Simulation summary

intermetallic TiMn₂Ga in P4/mmm was studied in WC, where its total magnetic moment per atom equals 0.7 μ_B/atom.
Within rVV10, C8H10N2O6 in P1 (at 4.5 GPa) (remark: doubtful) is found to have an electron effective mass of 3.62 m₀.
C₅FeO₅ in C2/c (at 2 GPa) was studied in r2SCAN+rVV10, where its atomic volume equals 13 Å³ per atom. When C5FeO5 (C2/c) at ambient pressure is measured, the volume is 16.01 Å³/atom (diffraction).
Sn8Si7C in R3m (at 2 GPa) was studied in r2SCAN, where its atomic volume equals 25 Å³ per atom.
Ba4CuAgAu2O8 in I4/mmm (at 5 GPa) was studied in vdW-DF (remark: doubtful: the average over energy may be far from the value at the Fermi level itself, and can even change the other way), where its density of states N(E) averaged over approximately EF ± 0.4 eV equals 0.639 states/eV per atom.
Within r2SCAN, TaNi4Al5 in P4/mmm (+1.5% biaxial strain in the (001) plane) is found to have a strain along the (001) plane normal of -1.618 %.
Within PET-OMat-S (machine-learned potential), intermetallic Ir₃Au₂ in R3̄m is found to have a bulk modulus B0 of 231 GPa.
Within r2SCAN+D3(BJ), HfSn2S2Se4 in Cm is found to have a calculated smallest valence-to-conduction band gap at the same k-point of 1.194 eV.
intermetallic Sr₃Pd₃Ga₂Sn in Cm was studied in HSE06 (remark: doubtful: it includes the strain energy of another functional's geometry), where its heat of formation equals -0.7 eV per atom.
Within rev-vdW-DF2, HSbSe2 in C2/m (remark: without LO-TO splitting) is found to have a highest optical phonon frequency at Γ of 2189 cm^-1.
Within GW (G₀W₀@PBE), ordered CdS₀.₅Se₀.₅ in P3m1 is found to have a calculated smallest valence-to-conduction band gap at the same k-point of 1.524 eV.
K3In2Br5 in I4/mmm (-1.2% biaxial strain in the (100) plane) was studied in GW (G₀W₀@r2SCAN), where its calculated smallest valence-to-conduction band gap at the same k-point equals 3.030 eV.
Within TASK, the sodium silver aluminum fluoride NaAg₂AlF₆ in Fm3̄m (remark: doubtful) is found to have a reciprocal of the direction-averaged inverse hole effective mass of 3.797 m₀.
Within PBEsol, Ir3Cd7 in Im-3m is found to have a density of states N(E) averaged over approximately EF ± 0.4 eV of 0.501 states/eV per atom.
Within r2SCAN, the magnesium lead tin sulfide MgPb₃SnS₅ in R3m is found to have a reciprocal of the direction-averaged inverse hole effective mass of 0.190 m₀.
Within DD-r2SCANH, rhombohedral sulphur (-0.75% biaxial strain in the (11-20) plane) is found to have a calculated smallest valence-to-conduction band gap at the same k-point of 4.142 eV and a median ħω of optical transitions of 8.180 eV.